DFT results

compound, symmetry, system, measured, theory, remark, result
AlB₂As₃, "P3m1, No. 156", -, -, HSE06, without LO-TO splitting, maximum zone-center phonon frequency (no LO-TO splitting) 686 cm-1
CaSnTe₂, "R3̄m, No. 166", -, -, HSE06, -, calculated band-gap energy 1.54 eV
BaPbBiTaO₆, "Cm, No. 8", -, -, r2SCAN+rVV10, -, enthalpy of formation -2.39 eV atom⁻¹
MgS (magnesium sulphide), "R3m, No. 160", -, -, HSE06, -, calculated band-gap energy 4.54 eV
Mg2SeTe, P3m1, at 1.5 GPa, -, revPBE0, -, calculated direct band gap 3.441 eV
IrCu, "I4₁/amd, No. 141", on the lattice of IrRh, -, PBEsol, -, in-plane ρλ product 8.566 10⁻¹⁶ Ω m²; c-axis resistivity scaling figure of merit (ρ0λ) 10.85 10⁻¹⁶ Ω m²
Lu₂Ni₂Al, "Immm, No. 71", -, -, r²SCAN, -, enthalpy of formation -0.59 eV atom⁻¹
L12 Ni3Sn, Pm-3m, -, -, PBEsol+DMFT, -, maximum dynamically screened moment of a d shell in the paramagnetic state 0.092 Bohr magnetons; maximum short-time (τ = 0) d-shell moment 0.985 Bohr magnetons; quasiparticle mass renormalization 1.603
Mg₂CdZnSe₄, "Amm2, No. 38", -, -, r²SCAN, -, CBM effective mass 0.17 m0
high-pressure clinoenstatite (magnesium metasilicate), "C2/c, No. 15", -2.25% biaxial strain in the (001) plane, unstrained MgSiO3 (Pbca): volume 10.39 Å³/atom (diffraction), AM05, -, atomic volume 9.9 A^3/atom
Ti₂TaAl₃, "Cmmm, No. 65", -, -, N12, -, density of states N(E) averaged over approximately EF ± 0.2 eV 0.675 states/eV per atom
LiScPtSn, "F4̄3m, No. 216", -, -, PET-OMAD-S (machine-learned potential), -, lowest Γ-point phonon frequency excluding acoustic modes (imaginary reported as negative) 133.0 cm-1; isotropic average of the lattice thermal conductivity tensor at room temperature 4.510 W m-1 K-1; mean κ_lat of the monoisotopic crystal at room temperature 4.556 W m-1 K-1
VRu5, Cmmm, -, -, HISS, -, atomic volume 13.1 A^3/atom
ZrRuZnIn, "F4̄3m, No. 216", -, -, HSE06, -, calculated band-gap energy 0.00 eV
TiNb₃Al₄, "Pm, No. 6", -, -, r²SCAN, -, density 5.442 g/cm³; average nearest-neighbor distance 2.739 Å; a-axis length 5.237 Å; length of lattice vector b 4.607 Å; length of lattice vector c 5.496 Å; cell angle beta (conventional cell) 90.09 deg
Cd₂Zn₃Te₅, "I4̄m2, No. 119", +1.2% shear strain between [100] and [001], -, HSE06, -, average nearest-neighbor distance 2.702 Å; distance from zinc to the closest atom in its first coordination shell 2.671 Å; largest Zn–ligand distance in the first coordination shell 2.687 Å